{"formula": "CdS", "sg": "R3m", "xc": "r2SCAN", "volume [Å³/atom]": 25.4, "experimental value": "CdS (F-43m): volume = 24.81 Å³/atom (diffraction)"}
{"formula": "SSeTeZn₃", "sg": "Cc", "xc": "vdW-DF-cx", "remark": "doubtful: it includes the strain energy of another functional's geometry", "energy of mixing from Zn3SSe2 and Zn3STe2 in the Cc structure [meV/atom]": 7.611}